Formula & Symmetry & Case & Theory & Calculated E_gap [eV] & experiment \\
\hline
Ta2Nb2AsP3 & C2 & ε_[010] = -1%, uniaxial & PBEsol & 0.00 & - \\
Ba3CdP2O & P4/mmm & - & PBE & 0.63 & - \\
BN & F-43m & -2% biaxial strain in the (001) plane & r2SCAN & 4.74 & unstrained BN (zincblende, F-43m): band gap = 6.2 eV (298 K) \\
ordered GeS0.25Se0.75 & Pmm2 & - & rev-vdW-DF2 & 0.43 & GeS0.25Se0.75 (alloy, Pnma): band gap = 1.27 eV (nanostructure, diffuse reflectance) \\
lead oxide (PbO) & - & sheet & PBE+D3(BJ) & 2.72 & - \\
Pb3HfTi2O9 & P4mm & - & LDA & 1.56 & - \\
SnSb2S2Te2 & - & sheet, under an in-plane biaxial strain of -0.5% & r2SCAN+rVV10 & 0.54 & - \\
scandium copper indium oxide (ScCu2InO4) & P-3m1 & ε_[1-100] = -1%, uniaxial & HSE06 & 1.95 & - \\